SbSeO (I4/mmm) by HSE06 hybrid DFT -> formation energy -0.6 eV per atom
L12 VPt3, uniaxially strained by +3% along [001] by DFT (PBEsol) -> magnetic moment 0.3 μB per atom; vs experiment: unstrained VPt3 (Pm-3m): saturation moment per atom 0.025 μB (4.2 K, high-field magnetization to 150 kOe)
CaSnSe2 (P4/mmm, no. 123) by DFT (PBEsol) -> shear modulus (Hill average) 29.46 GPa, Young's modulus (Hill average) 74.88 GPa, elastic constant C11 95.81 GPa, elastic constant C12 50.50 GPa, elastic constant C13 16.29 GPa, elastic constant C33 132.5 GPa
ScHf3Ti2 (Amm2, no. 38) by HSE03 -> bulk modulus 101 GPa
MoTi5C4Si2 (P3m1, no. 156) by DFT (PBEsol) -> formation energy -0.8 eV per atom
MnGa4 (Im-3m), at 8 GPa by vdW-DF2 -> volume 18 Å³ per atom
YCoAl5 (P4/mmm, no. 123) by HSE06 hybrid DFT -> lowest optical phonon at the zone centre (negative if imaginary) 162.7 cm⁻¹
ZnAsTe (Pmn2_1, no. 31) by DFT (PBEsol) -> bulk modulus 57 GPa
TaAgGe2 (P4/nmm) by r2SCAN meta-GGA -> density 10.77 g/cm³, mean distance to the nearest neighbour 2.698 Å, lattice constant a 3.743 Å, lattice constant c 9.558 Å, mean distance from the Ag site to its 8 nearest neighbours 2.701 Å
InAl2PAs2 (Imm2, no. 44), at 1 GPa by HSE06 hybrid DFT -> calculated smallest direct gap 2.448 eV
KAlSnO4 (I-4, no. 82) by HSE06 hybrid DFT -> calculated band gap 4.8 eV
hafnium(IV) telluride (C2/m, no. 12) by HSE06+D3(BJ) -> density of states within about 0.4 eV of the Fermi level 0.132 states/eV per atom
RbPbSbBr2Cl4 (C2) by vdW-DF3-opt1 -> volume 35 Å³ per atom
Ta4Pt3 (P6/mmm, no. 191) by MS-PBEl -> formation energy -0.6 eV per atom
Ag3Al5 (Cmm2, no. 35) by DFT (PBEsol) -> volume 16 Å³ per atom
In2BP3 (Imm2, no. 44) by ωB97X (remark: doubtful: the run may have ended in a false, metastable or unconverged electronic or spin state) -> calculated smallest direct gap 5.962 eV